Simulation summary

Within PBE, half-Heusler MnPdSb is found to have a computed band gap Eg of 0.00 eV.
Within HSE06@PBE, ringwoodite (Mg2SiO4) is found to have a computed band gap Eg of 6.93 eV. Experimentally, Mg2SiO4 (forsterite, Pnma) has a band gap of 7.8 eV.
Within HSE03, ordered Zn3Sb1.5As0.5 in R-3m, No. 166 is found to have a computed band gap Eg of 0.00 eV.
BaMgF2Br2 in Cm, No. 8 was studied in r2SCAN, where its computed band gap Eg equals 4.63 eV.
Sr2ZnMoO6 in Fm-3m, No. 225 (external pressure of 7.5 GPa) was studied in LDA, where its computed band gap Eg equals 1.95 eV. As measured, Sr2ZnMoO6 (I4/m) at ambient pressure has a band gap of 2.7 eV (powder, diffuse reflectance).
Within HSE06, Na2Pb6BiSbO12 in R-3, No. 148 is found to have a computed band gap Eg of 2.07 eV.
Within HSE06, PbHfO3 in P4mm (on the lattice of PbTiO3) is found to have a computed band gap Eg of 3.24 eV. As measured, unstrained PbHfO3 (perovskite, Pbam) has a band gap of 3.4 eV (optical measurement).
Within GFN1-xTB (tight binding), ordered Ge0.2Si0.8 in R3m, No. 160 ((0001) plane strained biaxially by +1.5%) is found to have a computed band gap Eg of 0.38 eV. As measured, Ge0.2Si0.8 (alloy, amorphous) has an optical gap of 1.62 eV (film, hydrogenated (a-Si1-xGex:H), glow discharge).
A 2D sheet of ZrSnN2Cl2 (-2% in-plane biaxial strain) was studied in HSE06@PBE, where its computed band gap Eg equals 2.68 eV.
Na2AgF4 in Cmmm, No. 65 was studied in r2SCAN, where its computed band gap Eg equals 0.00 eV.
Within LDA, LaScAl2O6 in R32, No. 155 is found to have a computed band gap Eg of 3.69 eV.
Within HSE06@PBE, Y3TaO7 in C2221, No. 20 ((001) plane strained biaxially by +3%) is found to have a computed band gap Eg of 5.47 eV.
Within HSE06@PBE, Cd3Zn3STe5 in Cm, No. 8 is found to have a computed band gap Eg of 1.45 eV.
Within PBE, Pb3Hf2ZrO9 in P4/mmm is found to have a computed band gap Eg of 2.37 eV.
Within GW (G0W0@PBE), LiPSe2 in Cc is found to have a computed band gap Eg of 1.63 eV.
Within r²SCAN+rVV10, Ti2CdPb in Pmmm (-1.5% biaxial strain in the (001) plane) is found to have a computed band gap Eg of 0.00 eV.
HfMoO5 in Pm (+3% uniaxial strain along [100]) was studied in LDA, where its computed band gap Eg equals 0.82 eV.
MgZrO3 in C2/m was studied in B3LYP, where its computed band gap Eg equals 5.98 eV.
A 2D sheet of VBr3 (+1% in-plane biaxial strain) was studied in HSE06, where its computed band gap Eg equals 2.28 eV.
Within PBE0@PBE, NaInS2 in Pna21, No. 33 is found to have a computed band gap Eg of 3.85 eV. As measured, NaInS2 (R-3m) has a band gap of 2.3 eV.
calcite-type ZnCO3 was studied in GW (G0W0@PBE), where its computed band gap Eg equals 6.16 eV.
YAl2GaN4 in I4/mmm, No. 139 was studied in HSE06, where its computed band gap Eg equals 2.69 eV.
Within B3LYP, Ge4SSeTe2 in Pm (+3.38% shear strain between [100] and [010]) is found to have a computed band gap Eg of 1.20 eV.
Within PBE0@PBE, a 2D sheet of BiSbS3 is found to have a computed band gap Eg of 1.80 eV.
otavite (CdCO3) in R-3c was studied in HSE06@PBE, where its computed band gap Eg equals 4.37 eV.
CaZnTe2 in R-3m was studied in SCAN, where its computed band gap Eg equals 0.65 eV.
Within HSE06@PBE, a 2D sheet of GeSb2Se4 is found to have a computed band gap Eg of 0.52 eV.
ordered ZnSe0.5Te0.5 in P-6m2, No. 187 was studied in PW91, where its computed band gap Eg equals 0.00 eV. In the lab, ZnSe0.5Te0.5 (alloy, F-43m) shows a band gap of 2.12 eV.
ordered InP0.25As0.25Sb0.5 in C2, No. 5 was studied in rSCAN, where its computed band gap Eg equals 0.40 eV.
ZrTiWSi6 in P2, No. 3 ((001) plane strained biaxially by -1.5%) was studied in PBEsol, where its computed band gap Eg equals 0.00 eV.
FeGa3 in P42/mnm, No. 136 was studied in r²SCANh, where its computed band gap Eg equals 1.13 eV.
Within HSE06, InN is found to have a computed band gap Eg of 0.60 eV. Experiment gives it a band gap of 0.68 eV (300 K, direct).